When tetragonal sodium iron arsenide (space group P4/nmm) is calculated with DFT-r2SCAN (remark: doubtful; without LO-TO splitting), the highest zone-center phonon frequency is 308 cm⁻¹. Measurements on NaFeAs (P4/nmm) find a highest zone-centre phonon of 281 cm⁻¹ (single crystal, polarised Raman scattering).

When SnGeO4 (space group Cmmm) is calculated with DFT-PBEsol (remark: without LO-TO splitting), the highest zone-center phonon frequency is 774 cm⁻¹.

When trigonal HgMg3STe3 (space group P3m1) is calculated with PET-OMat-S (machine-learned potential) (remark: without LO-TO splitting), the highest zone-center phonon frequency is 348 cm⁻¹.

We ran DFT-PBEsol on cubic Ca4GeBr4 (space group P-43m) (remark: without LO-TO splitting) and found that its highest zone-center phonon frequency is 211 cm⁻¹.

We ran PBE+D3(BJ) on trigonal GaIn3Se3S (space group P3m1) ((0001) in-plane biaxial strain of +3%) (remark: without LO-TO splitting) and found that its highest zone-center phonon frequency is 256 cm⁻¹.

When trigonal CuMgTe2 (space group P3m1) is calculated with PET-OMat-S (machine-learned potential) (remark: without LO-TO splitting), the highest zone-center phonon frequency is 249 cm⁻¹.

We ran SevenNet-l3i5 (machine-learned potential) on trigonal CdMg2PAs (space group P3m1) ((0001) in-plane biaxial strain of +1.2%) (remark: without LO-TO splitting) and found that its highest zone-center phonon frequency is 272 cm⁻¹.

We ran rigid-ion Morse (force field) on monoclinic Co3MgO4 (space group Cm) (remark: without LO-TO splitting) and found that its highest zone-center phonon frequency is 608 cm⁻¹.